LiB12 (space group R-3m, #166) by r²SCAN => volume 7.0 Å³/atom
HfTi2GeN (space group Cmcm, #63) by r²SCAN => volume 14.3 Å³/atom
MnV5O12 (space group Pm, #6) by r2SCANh => formation energy -2.57 eV/atom
HgVO3 (space group P-1, #2), carriers: holes by HSE06 with spin-orbit coupling where it matters, averaged at 300 K, over all directions => mean hole mass in HSE06 0.95 mₑ
Rb3KSr3Bi(CO3)4SF3 (space group Pmm2, #25) by rev-vdW-DF2 => net magnetic moment 0.00 μB/atom
Pb2ZrTiO6 (space group R3m) by r²SCAN => shear modulus 33 GPa, Young's modulus 92 GPa; vs lab value: PbZr0.5Ti0.5O3 (alloy): shear modulus 30 GPa (ceramic, sample possibly porous)
YBe2(BO3)2(OH)·H2O (space group P1) by HSE06 with spin-orbit coupling => calculated band gap 7.51 eV
ScTi4N5 (space group Immm, #71) by r²SCAN => density 5.19 g/cm³, energy above competing phases 13 meV/atom, cohesive energy 6.64 eV/atom, states at Fermi level 0.37 per eV per atom
VO(AsO4) (space group Cc, #9) by r2SCAN+U => volume 12.5 Å³/atom; vs lab value: VO(AsO4) (P21/c): volume 11.92 Å³/atom (298 K, diffraction)
IrP2 (space group Fdd2) by HSE => calculated band gap 1.10 eV; vs lab value: IrP2 (P21/c): optical gap 1.1 eV (300 K, direct)
CdZn4O5 (space group P-4m2, #115), temperature: 300 by Boltzmann equation in PET-MAD, on a structure that the potential relaxed and DFT didn't => mean lattice thermal conductivity at 300 K by the Boltzmann equation in a learned potential 17.18 W/(m K), lattice thermal conductivity in its best direction at 300 K by the Boltzmann equation in a learned potential 20.88 W/(m K), lattice thermal conductivity in its worst direction at 300 K by the Boltzmann equation in a learned potential 9.79 W/(m K), ratio of the best direction's lattice thermal conductivity to the worst's at 300 K by the Boltzmann equation in a learned potential 2.13, mean lattice thermal conductivity with one isotope of each element at 300 K by the Boltzmann equation in a learned potential 18.61 W/(m K), mean width of the phonons, as a share of their frequency, at 300 K by the Boltzmann equation in a learned potential 0.85 %
Sc6RhN4 (space group I4/mmm) by r²SCAN => phonon-limited resistivity at 300 K along the best direction in r2SCAN 10.62 μΩ cm, ratio of the highest to the lowest resistivity by direction in r2SCAN 26.04, phonon-limited resistivity at 77 K by Ziman's formula in r2SCAN 1.21 μΩ cm, rise of the phonon-limited resistivity with temperature at 300 K in r2SCAN 0.460 % per K, Drude lifetime of the electrons at 300 K 29.0 fs, plasma energy in r2SCAN 3.29 eV
CdSe (space group F-43m, #216), temperature: 300 by Boltzmann equation in PET-MAD, on a structure that the potential relaxed and DFT didn't => share of the lattice thermal conductivity that is tunnelling between modes at 300 K by the Boltzmann equation in a learned potential 2.12 %, share of the heat-carrying phonons' scattering that is by four-phonon collisions at 300 K by the Boltzmann equation in a learned potential 44.8 %, free path beyond which half of the heat is carried at 300 K by the Boltzmann equation in a learned potential 282.8 nm, lattice thermal conductivity along a at 300 K by the Boltzmann equation in a learned potential 9.61 W/(m K), lattice thermal conductivity along b at 300 K by the Boltzmann equation in a learned potential 9.61 W/(m K), lattice thermal conductivity along c at 300 K by the Boltzmann equation in a learned potential 9.61 W/(m K); vs lab value: CdSe (hexagonal, point group 6mm, P63mc): thermal conductivity 6.2 W/(m K) (single crystal, in the basal plane, 293 K), thermal conductivity 6.9 W/(m K) (single crystal, along c, 293 K)
(10-13)-oriented Os2TiAl surface (space group P63/mmc, #194) by r²SCAN => surface energy 2.06 J/m2
IrSiS (space group P21/c, #14) by HSE => calculated least direct gap 2.00 eV, calculated band gap with spin-orbit coupling 1.83 eV, density 8.92 g/cm³, energy above competing phases -21 meV/atom
NaLiBrCl (space group R3m, #160) by r²SCAN => formation energy -1.86 eV/atom